DFT results

With HSE, we obtain for a (0001)-oriented rhombohedral CoMgO3 surface (space group #148) (18.0-Å-thick slab) a calculated band gap E_g of 0.82 eV. With HSE12s, we obtain for the (010) surface of YC (space group C2/m) (5.2 Å film) a D(E) averaged from about 0.2 eV below to about 0.2 eV above E_F of 0.583 states/eV per atom. Calculations on a neutral missing Zr atom (site 1 of 3) in trigonal Al2Ta3Zr3C4 (space group #156) (36-atom supercell, referenced to the pure elements) with r²SCAN yield a defect formation energy of 5.09 eV. With vdW-DF, we obtain for a (010)-oriented monoclinic ferric arsenate surface (12.2-Å-thick slab) (remark: not the ground state) an ionisation energy of 6.72 eV. As measured, TaCuO3 (R-3c) has a band gap of 2.23 eV (powder, diffuse reflectance). Calculations on monoclinic TaCuO3 (space group #12) with DFT-LDA yield a calculated largest gap near E_F of 1.680 eV and a calculated highest occupied to lowest unoccupied eigenvalue gap of 1.680 eV. With r²SCAN, we obtain for an Al-for-Ge substitution (4-fold site) in orthorhombic SnZn4La2Ge3 (space group #21) (on 1 of 9 sublattice sites) a D(E) averaged from about 0.4 eV below to about 0.4 eV above E_F of 0.384 states/eV per atom. Calculations on a (001)-oriented monoclinic Mo3WNbTa surface (space group #11) (8.5-Å-thick slab) with r2SCAN+SOC (remark: doubtful: it includes the strain energy of another functional's geometry) yield a surface energy γ of 3.49 J/m². With HSE, we obtain for a neutral Si-on-Bi antisite in a sheet of SiBiTe3 (30-atom cell, from the pure elements) a defect formation energy of 1.56 eV. Calculations on monoclinic AgCu3Sb4S8 (space group #6) with GGA-PBEsol yield a direction-averaged hole mass m_h (harmonic mean) of 1.328 m₀ and an enthalpy of mixing ΔH_mix from the Pnma end members CuSbS2 and AgSbS2 of 3.258 meV atom⁻¹. With SCAN, we obtain for a (010)-oriented monoclinic Sn5PbTe6 surface (space group #12) (13.4-Å-thick slab) a calculated band gap E_g of 0.52 eV. With GGA-PBEsol, we obtain for monoclinic InCuSrS3 (space group #11) a formation energy from the elements of -1.05 eV per atom. With GGA-PBEsol, we obtain for the (10-10) surface of beta-Nb2C (space group P-31m) (15.6 Å film) a surface energy γ of 3.29 J/m².